DFT results

Crystal & Symmetry & System & Functional & Result & experimental value \\
\hline
In5NiEu & #123 & - & BEEF-vdW & magnetic moment per atom 0.00 μ_B/atom & - \\
AlMn2 & #139 & - & r2SCAN meta-GGA & maximum local moment m_max 3.13 μ_B; net magnetization 0.00 T; Fermi-level spin polarization magnitude 0.00 %; energy advantage of parallel spin alignment over the best alternative arrangement -41 meV per magnetic atom & - \\
Cu3NaSb2 & #164 & - & r2SCAN meta-GGA & modulus of elasticity in shear 19 GPa; Young's modulus of elasticity 51 GPa & - \\
GeSi3O8 & #71 & - & HSE06 hybrid DFT & calculated Eg (direct) 6.05 eV; calculated E_gap with SO coupling 6.05 eV & - \\
Sc3Pa & #187 & - & DFT (PBEsol) & crystal density 6.53 g/cc; decomposition energy (negative if stable) 26 meV atom⁻¹; electronic density of states at the Fermi level N(EF) 1.74 per eV per atom & - \\
CdPd4Si2 & #136 & - & r2SCAN meta-GGA & crystal density 9.10 g/cc; decomposition energy (negative if stable) 122 meV atom⁻¹; crystal binding energy relative to isolated atoms 4.30 eV/atom; electronic density of states at the Fermi level N(EF) 0.32 per eV per atom & - \\
(0001) Zn15Mg2Ca2 surface & #166 & - & r2SCAN meta-GGA & Ead (intact H2, r2SCAN) -0.08 eV & - \\
OsTh2Si2 & #12 & - & r²SCAN+rVV10 & compression modulus 118 GPa & - \\
zirconium nitride & #194 & - & r2SCAN meta-GGA & crystal density 7.12 g/cc; decomposition energy (negative if stable) 141 meV atom⁻¹; crystal binding energy relative to isolated atoms 7.05 eV/atom; electronic density of states at the Fermi level N(EF) 0.20 per eV per atom & ZrN (Fm-3m): density = 7.1 g/cm³; ZrN (NaCl type, Fm-3m): cohesive energy = 7.48 eV per atom \\
Cu4TeSe3 & #31 & - & r²SCAN+rVV10 & V/N 20.9 Å³/atom & - \\
zircon-type hafnium silicate & - & - & HSE06 hybrid DFT & V/N 10.8 Å³/atom & volume = 10.73 Å³/atom (diffraction) \\
Cs2Te2 & #55 & - & DD-RSH-CAM with spin-orbit coupling & calculated VBM–CBM gap 2.38 eV & - \\
Er3TlTe2 & #71 & - & r²SCAN+rVV10 & V/N 28.2 Å³/atom & - \\
calcium orthotellurate & #148 & - & HSE06 hybrid DFT & calculated VBM–CBM gap 4.96 eV & - \\
Ba2ScPaO6 & Fm-3m & - & r2SCAN meta-GGA & heat of formation -3.64 eV/atom & - \\
CdBeGe2As4 & #82 & - & HSE06 hybrid DFT & calculated Eg (direct) 1.10 eV; calculated E_gap with SO coupling 0.90 eV; crystal density 5.24 g/cc; decomposition energy (negative if stable) 41 meV atom⁻¹ & - \\
(0001) SnInTe surface & #166 & - & r2SCAN meta-GGA & ionization energy 4.95 eV & - \\
GaCsSe3 & #14 & - & HSE06 hybrid DFT & calculated Eg (direct) 2.80 eV & optical gap = 2.17 eV (at an unstated temperature, by diffuse reflectance, on a powder) \\
Pd2Ta & #71 & - & r2SCAN meta-GGA & compression modulus 225 GPa & - \\
Nb2Ti3Ge3 & #193 & - & r2SCAN meta-GGA & magnetic moment per atom 0.00 μ_B/atom & - \\
SnK2Te3 & #64 & - & HSE06 hybrid DFT & calculated Eg (direct) 1.64 eV; calculated E_gap with SO coupling 1.45 eV & - \\
pseudobrookite ferric titanate & - & start: r²SCAN & spin-polarised G0W0 from r²SCAN & lowest empty d level relative to the conduction band minimum (G0W0 on top of r²SCAN) 0.00 eV & - \\
PbTeSe3 & P21/c & - & r²SCANh & heat of formation -0.24 eV/atom & - \\
Li4Pd3 & I4/mmm & - & r2SCAN meta-GGA & magnetic moment per atom 0.00 μ_B/atom & - \\
kesterite SnCdAg2Se4 & - & - & r²SCAN+rVV10 & magnetic moment per atom 0.00 μ_B/atom & - \\
(001) Sn4Cu9Sr surface & #140 & - & r2SCAN meta-GGA & vacuum work function 3.41 eV & - \\
MgAg2SiTe4 & #121 & - & r²SCANh & heat of formation -0.38 eV/atom & - \\
HfZrMo4 & F-43m & - & r2SCAN meta-GGA & crystal density 9.99 g/cc; decomposition energy (negative if stable) 1 meV atom⁻¹; crystal binding energy relative to isolated atoms 5.91 eV/atom; electronic density of states at the Fermi level N(EF) 0.49 per eV per atom & - \\
(10-10) Zr5Ge3 surface & #193 & - & RPA, on RPBE's structures & ΔE_ads of CO at the RPA level -2.45 eV & - \\
SnZrO4 & #65 & - & r²SCAN, of the electrons alone, at long wavelengths & birefringence Δn 0.148; index of refraction (n) 2.079 & - \\
GaMg2AgTe4 & #121 & - & HSE06 hybrid DFT & calculated Eg (direct) 2.13 eV; calculated E_gap with SO coupling 1.89 eV & - \\
(0001) Rh9Y4Si5 surface & #166 & - & r2SCAN meta-GGA & vacuum work function 2.95 eV & - \\